AM05 predicts that Ta3Zr5 (P4/mmm) (keeping the Ta3Nb5 lattice) has a computed energy band gap of 0.0 eV.
PBEsol gives Zr2As (I4/mmm) ([001] axis strained uniaxially by -1%) a frequency of the lowest Γ-point optical mode (negative values denote imaginary frequencies) of 97.34 cm-1.
PBEsol predicts that Ra3Sr3Se2O4 (P-1) (keeping the Ra3Sr3S2O4 lattice) has a computed minimum direct energy gap of 1.891 eV.
SCAN predicts that HfRh2Ni (P4/mmm) (remark: doubtful: it includes the strain energy of another functional's geometry) has an E_form of -0.7 eV atom⁻¹.
HSE06 predicts that monoclinic Ba2BiTaO6 has a computed energy band gap of 3.5 eV. Measurements on Ba2BiTaO6 (R-3) find a band gap of 3.2 eV (film, 40 nm, optical absorption).
PET-OMAD-S (machine-learned potential) gives Ca4NAsTe (Cmcm) an E_form of -1.3 eV atom⁻¹.
LDA predicts that Rb2N3I (P4/mbm) (remark: doubtful: it includes the strain energy of another functional's geometry) has an E_form of -1.0 eV atom⁻¹.
HSE06 gives Ga3AlAsP3 (Pmm2) a density of 3.988 g/cc, an average nearest-neighbor distance ⟨dNN⟩ of 2.377 Å, a length of lattice vector a of 3.905 Å, a b-axis lattice constant of 7.813 Å, a cell length c of 5.514 Å and an average distance from P to its 4 nearest neighbors of 2.375 Å.